compound; space group; case; experiment; method; result
NiCd; P4/mmm; -; NiCd (Fd-3m): volume 15.41 Å³/atom (293 K, diffraction); r2SCAN; atomic volume 15 Å^3/atom
Mg2Sn2AsP3; C2; copper atom occupying a magnesium lattice site (Cu_Mg); -; the study of a defect (r2SCAN+rVV10, against HSE06's band edges); "ΔH_f of the defect at E_F = E_VBM + E_g/2 in its most favorable growth limit 0.68 eV; E_form (lowest-energy defect site, midgap E_F, growth conditions favouring the defect) 0.68 eV"